rVV10 gives a two-dimensional structure of ZrOTe in P4/nmm (2-layer-thick film) a cleavage energy Ecl of 0.45 J/m^2.

HSE06 hybrid DFT predicts that Zn₂In₂O₅ (11-20) in R3m (slab thickness = 3.4 Å) has an EA of 4.13 eV.

PET-MAD-S 1.6 (machine-learned potential) predicts that MgY₂Sc in P4/mmm has a lowest zone-centre optic mode frequency (negative when imaginary) of 87.49 cm^-1.

r2SCAN meta-GGA gives Ta substituting for Mo (site 2 of 2) in K2Mo3As3 in P-6m2 (1 in 12) a unit cell dimension a of 10.25 Å, a cell parameter along the c axis of 4.456 Å, an average distance from the impurity site to the 10 nearest atoms of 2.777 Å and a change in average atomic volume of 1.209 %.

r2SCAN meta-GGA predicts that the (10-10) surface of HgBi2 in P-3m1 (15.6 Å film) has a work function Φ of 4.22 eV.

SevenNet-l3i5 (machine-learned potential) predicts that MnNi₆Sb in P-6m2 (remark: not the ground state) has a Hill-averaged shear modulus GH of 48.65 GPa, a Hill-averaged Young's modulus of 133.8 GPa, a C11 of 255.8 GPa, a C12 of 154.2 GPa, a C13 of 131.7 GPa and a C33 of 260.1 GPa.

DFT (PBEsol) gives a neutral Sn vacancy defect (Vac_Sn) (next to 4 Si) in Sn₂Ge₂Si₃ in P1 (28-atom simulation cell) a computed highest occupied to lowest unoccupied eigenvalue gap of 0.000 eV.

r2SCAN meta-GGA gives Sc₆Zn₅Sn in Cmmm a N(E) within ~0.4 eV of EF of 0.649 states/eV per atom.

DFT-LDA predicts that an I-for-S substitution (I_S) (2-fold site) in ordered In₀.₅Al₀.₅S in C2/m (1-in-16 replacement) (remark: doubtful: it includes the strain energy of another functional's geometry) has a substitution energy of 0.71 eV.

B3PW91 gives an O-for-F substitution (O_F) in Li₄HF₃ in Pm-3m (1-in-12 replacement) a total magnetic moment per cell of 1 μB.

r2SCAN meta-GGA predicts that ordered In₀.₇₅Ga₀.₂₅P₀.₅Sb₀.₅ in R3m has a unit cell dimension a of 4.327 Å and a cell parameter along the c axis of 42.56 Å.

DFT (PBEsol) predicts that MgZr₂Ti (110) in P4/mmm (slab thickness = 6.4 Å) has a N(E) within ~0.2 eV of EF of 1.461 states/eV per atom.

Experimentally, WB2 (P6/mmm) has a volume of 8.03 Å³/atom (diffraction). DFT (PBEsol) predicts that WB2 in C2/m has a volume per atom of 9.1 Å³ per atom.

HSE06 hybrid DFT gives ordered Cd₀.₂Hg₀.₄Zn₀.₄Se (010) in Imm2 (slab thickness = 8.3 Å) a computed band gap of 1.67 eV.

HSE12s predicts that the (010) surface of SrAgAl2Si in Imm2 (4.4 Å film) has a work function Φ of 3.42 eV.

HSE06 hybrid DFT gives AuAg in Pmma a computed band gap of 0.00 eV.

r2SCAN meta-GGA predicts that Ta₂Ni₃Al in P6₃/mmc has a unit cell dimension a of 4.871 Å, a cell parameter along the c axis of 7.710 Å, a theoretical density of 11.84 g/cm³, an average distance from each atom to its closest neighbor of 2.493 Å and a min. internuclear distance of 2.364 Å.

HSE06 hybrid DFT gives Sc₂Mn₂Ga₂C (010) in C2/m (slab thickness = 6.6 Å) a N(E) within ~0.2 eV of EF of 0.346 states/eV per atom, an electron spin polarization in an energy window around EF of 33.46 % and a highest spin magnetic moment among all atomic sites of 3.533 μB.

DFT-LDA predicts that a neutral S vacancy defect (Vac_S) (site 2 of 2) in Pb₇S₃Se₄ in C2/m (28-atom simulation cell) has a computed highest occupied to lowest unoccupied eigenvalue gap of 0.162 eV.

r2SCAN meta-GGA predicts that a neutral O vacancy defect (Vac_O) in BaOsTeO₆ in P312 (27-atom simulation cell) has a mean radial displacement of the defect's first coordination shell (positive outward) of -0.089 Å and a maximum host-atom displacement Δr_max of 0.359 Å.

EAM (force field) gives Ta₂MoCo in P4/mmm (remark: without LO-TO splitting) a top zone-centre optical mode of 211 cm^-1.

DFT (PBEsol) predicts that PtNiSb4 in P2/m has a heat of formation of -0.35 eV atom⁻¹.

DFT (PBEsol) predicts that a Pd-for-Ni substitution (Pd_Ni) in antiperovskite Fe₃NiN (1-in-8 replacement) has a unit cell dimension a of 3.700 Å, an average distance from the impurity site to the 12 nearest atoms of 2.707 Å and a change in average atomic volume of 0.007 %.

r2SCAN meta-GGA predicts that Hf₂Zr₂NbN₅ (010) in Imm2 (slab thickness = 9.0 Å) has a surface formation energy of 1.52 J/m^2.

r2SCAN meta-GGA predicts that an In-for-Ga substitution (In_Ga) (5-fold site) in ordered CaZn₂Ga₁.₅Al₀.₅ in C222 (1-in-9 replacement) has a unit cell dimension a of 5.871 Å, a b-axis length of 5.887 Å, a cell parameter along the c axis of 11.05 Å, an average distance from the impurity site to the 5 nearest atoms of 2.671 Å and a change in average atomic volume of 1.737 %.

HSE06 hybrid DFT predicts that a neutral Si vacancy in CaNbSi2O7 in C2 (33-atom cell, from the pure elements) (remark: doubtful: it includes the strain energy of another functional's geometry) has an E_form of 4.27 eV.

HSE06 hybrid DFT predicts that an As-for-Se substitution (As_Se) (3-fold site) in BaSiSe₃ in C2/m (8.33% As substitution) has a computed width of the largest electronic gap close to EF of 1.328 eV, a computed highest occupied to lowest unoccupied eigenvalue gap of 1.262 eV, a total magnetic moment per cell of 1 μB and a highest spin magnetic moment among all atomic sites of 0.350 μB.

DFT (PBEsol) predicts that the (110) surface of UNi2Sn in Fm-3m (4.5 Å film) has a surface formation energy of 1.54 J/m^2.

DFT-LDA gives CrIr₂Rh (100) in I-4m2 (slab thickness = 7.5 Å) (remark: doubtful: it includes the strain energy of another functional's geometry) a surface formation energy of 3.63 J/m^2.

When Cd0.25Zn0.75S (alloy, P63mc) is measured, the band gap is 3.2 eV (film, optical absorption). rSCAN predicts that ordered Cd₀.₂₅Zn₀.₇₅S in P-4m2 has a computed width of the largest electronic gap close to EF of 2.225 eV and a computed highest occupied to lowest unoccupied eigenvalue gap of 2.225 eV.

rVV10 predicts that a S-for-Cl substitution (S_Cl) (site 4 of 4) in W₂NCl₈ in P-1 (1-in-24 replacement) (remark: doubtful: the average over energy may be far from the value at the Fermi level itself, and can even change the other way) has a N(E) within ~0.4 eV of EF of 0.481 states/eV per atom.

rVV10 gives a two-dimensional structure of SnPt₂S₂Se₄ in C2/m (2-layer-thick film) a cleavage energy Ecl of 0.48 J/m^2.